We ran DFT (PBEsol) on RuPbO$_3$ (P2$_1$/m) (remark: doubtful) and found that its effective mass of electrons is 1.17 mₑ.

We ran HSE06 hybrid DFT on the (110) face of LaMg$_8$ (I4/mmm) (6.8 Å film) and found that its density of electronic states g(E) within roughly 0.2 eV on either side of the Fermi level is 0.424 states/eV per atom.

We ran DFT (PBEsol) on CdK$_2$GeSe$_2$S$_2$ (C2) and found that its effective mass of electrons is 0.50 mₑ.

We ran HISS on the (100) face of tetragonal WCoSr$_2$O$_6$ (8.3 Å film) (remark: not the ground state) and found that its maximum site-projected spin moment is 2.669 μB.

When a (11-20) film of GaZnAg (about 9 Å thick, with Au for the outermost Ag) is calculated with BEEF-vdW, the vacuum work function is 4.66 eV.

When the (010) face of InTi$_3$N (C2/m) (8.3 Å film) is calculated with HSE06 hybrid DFT, the theoretical E$_g$ is 0.00 eV.

We ran DFT (PBEsol) on Ti4VCrN6 (C2/m) (remark: doubtful) and found that its density of electronic states g(E) within roughly 0.4 eV on either side of the Fermi level is 0.510 states/eV per atom, its spin polarisation near the Fermi level is -0.94 % and its maximum site-projected spin moment is 1.792 μB.

We ran HSE06 hybrid DFT on a neutral zinc self-interstitial (Zn$_{\mathrm{i}}$) in ordered Hg$_{0.2}$Zn$_{0.8}$S (I$\bar{4}$) (40-atom cell, from the pure elements) (remark: doubtful: it includes the strain energy of another functional's geometry) and found that its ΔE$_f$ is 2.69 eV.

We ran DFT (PBEsol) on the (010) face of Cu$_2$SiS$_2$Se (Imm2) (11.0 Å film) and found that its electron affinity χ is 4.17 eV.

When I substituting for S (site 3 of 3) in Cu3SbS4 (Pmn21) (1 in 16) is calculated with r2SCAN meta-GGA, the lattice constant a is 7.622 Å, the cell length b is 6.594 Å, the unit cell dimension c is 6.337 Å, the average nearest-neighbor distance at the 4-coordinate dopant site is 2.838 Å and the ΔV/V (per-atom volumes) is 2.876 %.

We ran r2SCAN meta-GGA on a neutral aluminum vacancy (V$_{\mathrm{Al}}$) (next to 6 Al and 6 Cu) in Al$_2$Cu$_3$Ag$_2$ (R3m) (28-atom cell, from the pure elements) and found that its ΔE$_f$ is 1.32 eV.

When Sc$_4$Sb$_2$PS (Cmmm) is calculated with LAK (remark: doubtful: it includes the strain energy of another functional's geometry), the formation energy from the elements is -1.24 eV per atom.

We ran HSE06 hybrid DFT on Bi substituting for Ge in rutile GeO2 (P42/mnm) (1 in 8) (remark: doubtful: a missing or small moment may come from starting with too little spin, or none) and found that its theoretical largest eigenvalue gap in the neighborhood of the Fermi level is 1.390 eV, its theoretical E$_{gap}$ (HOMO-LUMO) is 0.000 eV, its total spin moment m$_s$ of the cell is 0.000 μB and its maximum site-projected spin moment is 0.000 μB. Measurements on undoped GeO2 (rutile, P42/mnm) find a band gap of 4.68 eV (10 K, optical absorption).

We ran OFR2 on a neutral zinc vacancy (V$_{\mathrm{Zn}}$) (5-fold site) in InZn$_3$Pd$_4$Sr$_2$ (P$\bar{4}$m2) (30-atom cell, from the pure elements) (remark: doubtful: it includes the strain energy of another functional's geometry) and found that its ΔE$_f$ is 1.49 eV.

We ran r2SCAN meta-GGA on a tantalum substitutional on titanium (Ta$_{\mathrm{Ti}}$) in Ti$_2$ZrTe$_6$ (P$\bar{3}$1m) (1 in 6) and found that its density of electronic states g(E) within roughly 0.4 eV on either side of the Fermi level is 0.441 states/eV per atom.

We ran r2SCAN meta-GGA on the (110) surface of CsK4H5 (C2/m) (11.5 Å film) and found that its electron affinity χ is 0.71 eV.

We ran HSEsol on the (11$\bar{2}$0) face of Ga$_2$ZnAu$_2$La (P$\bar{3}$m1) (6.6 Å film) (remark: doubtful: it includes the strain energy of another functional's geometry) and found that its surface energy per unit area is 1.21 J/m^2.

When the (001) face of B-Ta$_2$O$_5$ (5.4 Å film) is calculated with SG4, the E$_{vac}$ − E$_{VBM}$ is 7.34 eV.

We ran r2SCAN+SOC on the (001) face of CuZrGe (Pnma) (14.6 Å film) and found that its vacuum work function is 3.43 eV.

When the (110) surface of MnPd3Al4 (P4/mmm) (4.2 Å film) is calculated with DFT (PBEsol), the surface energy per unit area is 1.54 J/m^2.

We ran r2SCAN+D3(BJ)-ATM+SOC on the (100) face of SnCu$_2$Au$_2$Sb (I4mm) (4.2 Å film) and found that its surface energy per unit area is 0.90 J/m^2.

We ran DFT-LDA on a sheet of Pt$_2$ZrS$_2$Se$_4$ (Cm) (4 layers) (remark: doubtful) and found that its electron affinity χ is 5.14 eV.

We ran AM05 on ordered Hf$_{0.5}$Ti$_{0.5}$TaSi (Pmc2$_1$) and found that its cell volume per atom is 16.1 Å3/atom.

We ran r2SCAN meta-GGA on the (100) face of FeBaP (P4/nmm) (17.1 Å film) and found that its vacuum work function is 2.63 eV.